Formula; Symmetry; System; Theory; Remark; Result; experimental value
TaTiSiGe; Pm; -; r2SCAN+rVV10; doubtful: it includes the strain energy of another functional's geometry; formation energy per atom -0.49 eV atom⁻¹; -
TiO2; Fd-3m; +2.4% biaxial strain in the (001) plane, other dimensions held; DFT (PBEsol); -; total (electronic + ionic) dielectric constant 8.4; unstrained TiO2 (rutile, P42/mnm): static permittivity = 96
Ti3MoSi3Ge; Pmm2, no. 25; +1.2% biaxial strain in the (001) plane; PET-MAD-S 1.6 (machine-learned potential); -; V/N 15.0 A^3/atom; -
In3P2As; Imm2, no. 44; -; HSE06@PBE; -; calculated lowest direct bandgap 0.932 eV; -
WSSe; P-6m2, no. 187; -; rev-vdW-DF2; -; ΔE relative to the P3m1 configuration 1.957 meV atom⁻¹; -
TaNb3O8; C2/m, no. 12; +2% uniaxial strain along [100], other dimensions held; DFT (PBE); -; "density of electronic states g(E) within roughly 0.4 eV on either side of the Fermi level 0.466 states/eV per atom; strain-induced change in total energy 4.617 meV atom⁻¹; longitudinal stress in uniaxial tension (+) or compression (−) 6.538 GPa"; -
Hf2Si2SeS; P4mm, no. 99; +1.5% uniaxial strain along [001], other dimensions held; DFT (PBEsol); -; calculated electronic band gap 0.00 eV; -
ScAl3C3; P-6m2; -; DFT (r2SCAN); -; formation energy per atom 0.15 eV atom⁻¹; -
ZrSi5N8; F-43m, no. 216; -; PET-OMAD-S (machine-learned potential); -; "Hill shear modulus 130.0 GPa; Hill-averaged Young's modulus 338.0 GPa; elastic constant C11 377.2 GPa; elastic constant C12 234.3 GPa; elastic constant C44 193.9 GPa"; -
Ge4SiC3; P3m1, no. 156; -; DFT (PBEsol); doubtful; density of electronic states g(E) within roughly 0.2 eV on either side of the Fermi level 0.244 states/eV per atom; -
OsRuAs4; P2/m, no. 10; -0.75% uniaxial strain along [001]; DFT (PBE); -; V/N 17.2 A^3/atom; -
W3MoS8; P-6m2; +1% uniaxial strain along [1-100]; GFN1-xTB (tight binding); -; V/N 17.3 A^3/atom; -
ZrSi2O6; C222, no. 21; -; DFT (PBEsol); -; "cell length a 5.188 Å; lattice constant b 9.919 Å; c lattice constant 6.011 Å; D_calc 2.613 g/cc; mean distance to the closest neighbouring atom 1.660 Å"; -
Ga2Al2SnO8; C2/m, no. 12; -; SevenNet-0 (machine-learned potential); -; "Hill shear modulus 69.60 GPa; Hill-averaged Young's modulus 179.9 GPa; ν_VRH 0.292; polycrystalline longitudinal elastic wave velocity vl 6.914 km s⁻¹; aggregate shear-wave velocity VS 3.744 km s⁻¹; Debye temperature ΘD from the average sound velocity 554.0 K"; -
NbWS2Se2; P-6m2, no. 187; -; PBE+D3(BJ); -; formation energy per atom -0.88 eV atom⁻¹; -
Cd5SeTe4; C2/m, no. 12; on the lattice of Sn5SeTe4; revPBE; -; calculated electronic band gap 0.00 eV; unstrained Cd5SeTe4 (alloy, F-43m): band gap = 1.43 eV (photoluminescence)
Sb2O3 (antimony trioxide); P-3m1, no. 164; -; SevenNet-0 (machine-learned potential); -; V/N 14.4 A^3/atom; Sb2O3 (Fd-3m): volume = 17.17 Å³/atom (diffraction)
BiTaS2; R-3m; -; PET-OMAD-S (machine-learned potential); -; "Hill shear modulus 34.64 GPa; Hill-averaged Young's modulus 92.68 GPa; elastic constant C11 215.1 GPa; elastic constant C12 77.03 GPa; elastic constant C13 62.80 GPa; elastic constant C33 96.87 GPa"; -
MoAlN2; P4/mmm, no. 123; -; DFT (PBE); -; lowest ω_opt(Γ) (< 0 if imaginary) 147.7 cm^-1; -
InS (indium monosulfide); -; 2D slab; DFT (r2SCAN); -; valence band maximum below the vacuum level 6.62 eV; -
Mn2PBr; P3m1, no. 156; -; DFT (PBEsol); -; magnetic moment 0.04 μB/atom; -
Li2Lu; Fd-3m, no. 227; -; PBE+D3(BJ); -; calculated electronic band gap 0.00 eV; -
LaLuY2O6; Pm, no. 6; -3% uniaxial strain along [010], other dimensions held; hybrid DFT (HSE06); -; calculated lowest direct bandgap 5.441 eV; -
Ag3PbP7; P2_1/m, no. 11; -; DFT (r2SCAN); -; V/N 20.9 A^3/atom; -
Mg2SiGeO6; Cm; -; rigid-ion Morse (force field); -; V/N 9.9 A^3/atom; -
BeY2P2S; P-6m2, no. 187; -; DFT (PBE); -; calculated lowest direct bandgap 1.413 eV; -
Cs2AgBiCl6 double perovskite; Fm-3m; -1.2% biaxial strain in the (111) plane; DFT (r2SCAN); -; "directionally averaged hole effective mass (harmonic mean) 0.428 m_0; strain-induced change in total energy 1.278 meV atom⁻¹; ⟨σ∥⟩ (tension positive) -0.468 GPa"; -
Ga2GeSiO7; Cm, no. 8; -; HSE03; -; calculated lowest direct bandgap 4.757 eV; -
monoclinic yttrium oxide; -; -; r2SCAN+rVV10; doubtful: it includes the strain energy of another functional's geometry; energy relative to the Ia-3 phase 22.91 meV atom⁻¹; -
SnSe2; Fd-3m; -; DFT (r2SCAN); -; calculated electronic band gap 0.51 eV; SnSe2 (P-3m1): band gap = 1.03 eV (n-type)
L11 NiCu; R-3m, no. 166; -; DFT (PBE); doubtful: it includes the strain energy of another functional's geometry; formation energy per atom 0.03 eV atom⁻¹; -
B2 PtAl; Pm-3m, no. 221; -; DFT (PBEsol); -; V/N 14.3 A^3/atom; -